Computed values

GdCuO2 [P63/mmc], at 4.5 GPa by PET-OMat-S (machine-learned potential) => volume 15.7 Å³/atom
SrLa2S2F4 [I4/mmm], -1% biaxial strain in the (001) plane by r²SCAN => volume 17.9 Å³/atom
dry ice (CO2), at 4 GPa by HSE06+D3 => volume 11.9 Å³/atom [experimental value: CO2 (Pa-3) at ambient pressure: volume 14.82 Å³/atom (150 K, diffraction)]
ZrCuIn2 [P4/mmm] by HSE06 => volume 19.5 Å³/atom
LuZr4 [I4/m] by TM => volume 23.6 Å³/atom
ZnBeSi2As4 [I-4] by r²SCAN => volume 20.2 Å³/atom
BaTe3 [P-421m] by PBEsol => volume 32.9 Å³/atom
Hg2Zn2Se3Te [Cm], -2.4% biaxial strain in the (001) plane by r²SCAN => volume 26.8 Å³/atom
IrRhIn2 [Pmmm] by SOGGA => volume 16.2 Å³/atom
Ga4Si3GeTe4 [Cm] by rVV10 => volume 27.9 Å³/atom
CsLiTeCl6 [P312], at 2 GPa by PET-MAD-S 1.6 (machine-learned potential) => volume 30.0 Å³/atom
ordered ZrSe1.5Te0.5 [P3m1] by HSE06+D3(BJ) => volume 24.8 Å³/atom
AlB2-type MgB2 [P6/mmm], +1.5% uniaxial strain along [11-20] by PET-OMAD-S (machine-learned potential) => volume 9.6 Å³/atom [experimental value: unstrained MgB2 (P6/mmm): volume 9.68 Å³/atom (diffraction)]
In3Ga2N4As [R3m] by r²SCAN+SOC => volume 16.0 Å³/atom
Mg2Hg4Se5S [Cm] by r²SCAN => volume 27.8 Å³/atom
MgIr3 [Imm2], -1.5% biaxial strain in the (001) plane by PBEsol => volume 14.0 Å³/atom
In2Ga3As2Sb3 [R3m], -1% biaxial strain in the (10-10) plane by r²SCAN => volume 28.5 Å³/atom
In3GaAsPSb2 [Cm] by PET-OMAD-S (machine-learned potential) => volume 29.0 Å³/atom
GaSiSb [P-3m1] by PBEsol => volume 25.5 Å³/atom
Y2GaSi2 [C2/m] by r²SCAN-L => volume 20.3 Å³/atom
MgCd2HgTe4 [P-42m], at 1 GPa by PBEsol => volume 33.2 Å³/atom
InGa2AlAs4 [Amm2] by r²SCAN => volume 24.2 Å³/atom
TiFeCuIn [F-43m] by LAK (remark: not the ground state; doubtful) => volume 16.1 Å³/atom
LiCd2GaTe4 [I-42m], at 3 GPa by PET-OMat-S+D3(BJ) (machine-learned potential) => volume 29.6 Å³/atom